Calculated properties

At the PBEsol level, Ti2ZrHfGe4Si4 in C2, monoclinic (ε_[100] = -2.4%, uniaxial) shows a lattice constant a of 8.628 Å, a lattice constant b of 8.572 Å, a lattice constant c of 5.039 Å, a density of 6.847 g/cm³, a mean distance to the nearest neighbour of 2.586 Å and a shortest distance from Hf to its first shell of neighbours of 2.602 Å.
At the MACE-MPA-0 (machine-learned potential) level, ordered W0.5Mo0.5O3 in P4mm, tetragonal (at p = 6 GPa) (remark: without LO-TO splitting) shows a highest zone-center phonon frequency of 1008 cm⁻¹.
At the rev-vdW-DF2 level, WSnO5 in Pmma, orthorhombic ((001) biaxial strain, ε_∥ = -2.4%, ε_⊥ = 0) shows a mean distance to the nearest neighbour of 1.883 Å, a shortest distance from O to its first shell of neighbours of 1.709 Å and a longest distance from O to its first shell of neighbours of 2.174 Å.
According to LAK, AlGaSc2O6 in Cm, monoclinic has a computed smallest direct gap of 4.852 eV.
According to LDA, MnNiP2S6 in C2 (-3.6% biaxial strain in the (001) plane, other dimensions held) has a net magnetic moment of 0.30 μB per atom.
According to PBEsol, a sheet of W3S4Se2 (+1.5% uniaxial strain along a shortest lattice vector) (remark: doubtful) has an electron affinity of 3.51 eV.
According to PBE+D3(BJ), WMoTe4 in Pmn21 has a lattice constant a of 3.484 Å, a lattice constant b of 6.295 Å, a lattice constant c of 13.39 Å, a density of 8.934 g/cm³ and a mean distance to the nearest neighbour of 2.737 Å.
At the LDA level, CuPt-ordered InGaSb2 in R3m shows a lowest optical phonon at the zone centre (negative if imaginary) of 34.98 cm⁻¹.
At the LAK level, PtRu2 in P-3m1, trigonal (same cell size and shape as Ru2Co) shows a density of states within about 0.2 eV of the Fermi level of 0.855 states/eV per atom and a mean Fermi velocity of 6.077 10⁵ m/s.
According to PBEsol, CdFeNa2As2 in P-4m2, tetragonal (ferromagnetic (110) planes stacked antiferromagnetically) (remark: doubtful) has a density of states within about 0.4 eV of the Fermi level of 0.601 states/eV per atom.
According to GFN1-xTB (tight binding), ordered Si0.5Sn0.5 in Fm-3m, cubic has an energy relative to the C222 structure of 133.7 meV/atom.
According to PBE, LiTaS2 in P6_3/mmc, hexagonal has a formation energy of -1.07 eV per atom.
At the SevenNet-l3i5 (machine-learned potential) level, Pb2ZrRuO6 in P4mm (at 7.5 GPa) shows a volume of 13.2 Å³ per atom.
According to rigid-ion Morse (force field), orthorhombic tridymite (SiO2) in C222_1, orthorhombic (ε_biax = +1.5% in the (001) plane) has a volume of 15.7 Å³ per atom. In experiments on unstrained SiO2 (C2221), the volume is 15.08 Å³/atom (diffraction).
At the LDA level, BiCoZr in F-43m, cubic (ε_[110] = -0.75%, uniaxial) shows a volume of 18.9 Å³ per atom.
According to SevenNet-0 (machine-learned potential), ZrGe in Fm-3m, cubic has a longitudinal speed of sound in a polycrystal of 4.743 km/s, a transverse speed of sound in a polycrystal of 2.129 km/s and an elastic Debye temperature of 259.7 K.
At the r2SCAN level, Mn7YO12 in Im-3, cubic shows a net magnetic moment of 1.40 μB per atom.
According to PBE+D3(BJ), ordered In0.5Ga0.5S in P-3m1, trigonal has an elastic constant C13 of 11.39 GPa, an elastic constant C33 of 38.36 GPa, an elastic constant C44 of 9.82 GPa and a Poisson's ratio (Hill average) of 0.256.
At the PET-MAD-S 1.6 (machine-learned potential) level, ZnSiN2 in R3m, rhombohedral (same cell size and shape as ZnGeN2) (remark: without LO-TO splitting) shows a highest zone-center phonon frequency of 954 cm⁻¹.
According to PBEsol, Li2TaNbO6 in P4/m has an elastic constant C13 of 52.91 GPa, an elastic constant C33 of 501.7 GPa, an elastic constant C44 of 68.85 GPa, a Poisson's ratio (Hill average) of 0.229, a longitudinal speed of sound in a polycrystal of 7.192 km/s and a transverse speed of sound in a polycrystal of 4.266 km/s.
According to optB88-vdW, ZrHgCO in P3m1, trigonal has a computed smallest direct gap of 2.011 eV.
According to PBE, rock-salt InN has a longitudinal speed of sound in a polycrystal of 5.862 km/s, a transverse speed of sound in a polycrystal of 3.428 km/s and an elastic Debye temperature of 477.4 K. In experiments on InN (P63mc), the Debye temperature is 660 K (298 K).
According to PBEsol, Ag2Ni3Sn2 in C2/m (-3.6% biaxial strain in the (001) plane) has a longest distance from Ni to its first shell of neighbours of 2.853 Å and a strain normal to the (001) plane of 5.200 %.
According to PET-OMat-S (machine-learned potential), TaNbCo4 in F-43m has a shear modulus (Hill average) of 114.6 GPa, a Young's modulus (Hill average) of 290.7 GPa, an elastic constant C11 of 336.5 GPa, an elastic constant C12 of 146.2 GPa and an elastic constant C44 of 129.7 GPa.
At the TPSS level, MnFe in P4/mmm (remark: doubtful) shows a density of states within about 0.2 eV of the Fermi level of 1.500 states/eV per atom and a mean Fermi velocity of 3.244 10⁵ m/s.
According to PBEsol, SnCdCu2O4 in C2/m, monoclinic (ε_biax = -1.2% in the (100) plane) has a volume of 13.7 Å³ per atom.
At the optB88-vdW level, AlB2-type NbB2 shows a density of states within about 0.2 eV of the Fermi level of 0.361 states/eV per atom and a mean Fermi velocity of 8.002 10⁵ m/s.
According to optB88-vdW, VTaN2 in P3m1, trigonal has a formation energy of -1.22 eV per atom.
According to PBEsol, hexagonal WC in P-6m2 has a lowest optical phonon at the zone centre (negative if imaginary) of 591.4 cm⁻¹.
At the LDA level, ordered InAs0.4Sb0.6 in I-4m2, tetragonal shows a formation energy of -0.13 eV per atom.
According to PBEsol, CaLu2FeO6 in R-3 has a formation energy of -2.81 eV per atom.
At the optB88-vdW level, NiPt2CoFe4 in Cm, monoclinic (ε_biax = -1.5% in the (001) plane) shows a density of states within about 0.2 eV of the Fermi level of 0.876 states/eV per atom, a spin polarisation near the Fermi level of -28.40 % and a largest spin moment on one atom of 2.663 μB.